DFT results

We ran vdW-DF2 on chalcopyrite CdSiAs2 (space group I-42d) (-2.25% biaxial strain in the (100) plane) and found that its reciprocal of the direction-averaged inverse hole effective mass is 0.101 m_e.
In experiments on unstrained Bi2Se2Te (alloy, R-3m), the band gap is 0.25 eV (ARPES at 10-80 K). We ran rev-vdW-DF2 on skippenite (Bi2Se2Te) (space group R-3m, no. 166) (ε_[0001] = +2.4%, uniaxial) and found that its calculated band gap is 0.61 eV.
When Pb4GeS5 (space group I4, no. 79) is calculated with PBEsol, the m_e* is 0.36 m_e.
When Au2CdSiS3Te (space group Cm, no. 8) is calculated with HSE06, the m_e* is 0.34 m_e.